Computed values

compound  space group  case  functional  remark  result  measured
TiO₂ in the anatase structure  -  (112) epilayer, biaxial strain -3%, SG C2/c, parent anatase axes, a ≤ b  DFT-LDA  not checked against measurements  cell length a 3.727 Å; unit-cell dimension b 3.727 Å; lattice constant c 9.330 Å; cell volume divided by the number of formula units 32.30 Å^3; maximum deviation of the cell angles from 90° 2.9 °  -
aluminum-doped Hf₀.₅Zr₀.₅O₂ in the polar Pca2_1 phase, Al on 6.25% of cation sites with compensating V_O on 1.56% of O sites  -  (111) film, +1% epitaxial strain, one Hf₁₅Zr₁₅Al₂O₆₃ SQS supercell  GGA-PBEsol  not checked against measurements  a-axis lattice parameter 5.258 Å; cell length b 5.027 Å; c 5.052 Å  -
barium-doped ZrO₂ in the polar Pca2_1 phase, Ba on 6.25% of cation sites with compensating V_O on 3.12% of O sites  -  (001) film, +2% epitaxial strain, one Zr₃₀Ba₂O₆₂ SQS supercell  DFT-LDA  not checked against measurements  a-axis lattice parameter 5.359 Å; cell length b 5.112 Å; c 5.022 Å  -
rutile TiO₂ with 2 Al_Ti and 1 V_O per 8-f.u. cell  -  film orientation: (101), strain: 50% of that for lattice match to MoO₂, configuration: lowest-energy found, space group: P1, axes: ideal rutile  r²SCAN+rVV10  not checked against measurements  cell length a 4.563 Å; unit-cell dimension b 4.692 Å; lattice constant c 2.933 Å; cell volume divided by the number of formula units 31.37 Å^3; maximum deviation of the cell angles from 90° 1.9 °  -
Mg-doped, O-deficient anatase TiO₂ (1 Mg_Ti + 1 V_O in 8 f.u.)  -  minimum-energy configuration among those tried, stress σ = 0, SG Cm, ideal anatase axes a ≤ b  r²SCAN+rVV10  not checked against measurements; the anatase cell is probably only metastable  cell length a 3.725 Å; unit-cell dimension b 3.865 Å; lattice constant c 9.839 Å; cell volume divided by the number of formula units 35.39 Å^3; maximum deviation of the cell angles from 90° 1.9 °  -
HfOsSi  P-62m  -  r²SCAN  the lattice has imaginary phonons at 295 K in one or more functionals  a-axis length 6.6002 Å; lattice constant c 3.7196 Å  -
La3Ru8B6  Fmmm  axes a < b < c  r²SCAN  -  a-axis length 5.560 Å; unit cell dimension b 9.784 Å; lattice constant c 17.545 Å  a = 5.568, b = 9.811, c = 17.518 Å (Ca3Rh8B6-type orthorhombic, powder XRD, on the paper's own axes)
zinc blende GaN co-doped with 12.5% Zn and 12.5% Zr on the cation sites  -  cell and ions relaxed to zero stress, single Ga₃₆Zn₆Zr₆N₄₈ SQS cell  r²SCAN  not checked against measurements  a-axis lattice parameter 4.573 Å  -
polar o-phase (Pca21) Hf₀.₇₅Zr₀.₂₅O₂ containing uncompensated O vacancies at a site concentration of 1.56%  -  cell and ions relaxed to zero stress, single Hf₂₄Zr₈O₆₃ SQS cell  DFT-LDA  not checked against measurements  a-axis lattice parameter 5.190 Å; cell length b 4.987 Å; c 4.996 Å  -
rock salt Al0.67Sc0.33N with Mg on 8.33% of the cation sites and O on 8.33% of the anion sites  -  stress-free, one quasi-random Al28Sc16Mg4N44O4 cell  DFT-LDA  not checked against measurements  a-axis lattice parameter 4.192 Å  -
lanthanum-doped HfO₂ in the polar Pca2_1 phase, La on 6.25% of cation sites with compensating V_O on 1.56% of O sites  -  (111) film, 0% epitaxial strain, one Hf₃₀La₂O₆₃ SQS supercell  r²SCAN+rVV10  not checked against measurements  a-axis lattice parameter 5.260 Å; cell length b 5.045 Å; c 5.095 Å  -
wurtzite AlN with Zn on 8.33% of the cation sites and Si on 8.33% of the cation sites  -  (0001) film at -3% biaxial strain, one quasi-random Al40Zn4Si4N48 cell  r²SCAN  not checked against measurements  a-axis lattice parameter 3.012 Å; c 5.074 Å  -
cubic BAs  F-43m  -  HSE06 (as a correction to r²SCAN forces)  -  a-axis length 4.768 Å  a = 4.777 Å
wurtzite ZnO with Be on 41.7% of the cation sites  -  stress-free, one quasi-random Zn28Be20O48 cell  GGA-PBEsol  not checked against measurements  a-axis lattice parameter 3.001 Å; c 4.870 Å  -
wz-Al₀.₆₇Sc₀.₃₃N with a cation-site Gd concentration of 16.7%  -  cell and ions relaxed to zero stress, single Al₂₄Sc₁₆Gd₈N₄₈ SQS cell  HSE  not checked against measurements  a-axis lattice parameter 3.404 Å; c 5.067 Å  -
polar orthorhombic (Pca21) Hf0.5Zr0.5O2 with Si on 3.12% of the cation sites  -  stress-free, one quasi-random Zr16Hf15SiO64 cell  r²SCAN  not checked against measurements  a-axis lattice parameter 5.259 Å; cell length b 5.034 Å; c 5.077 Å  -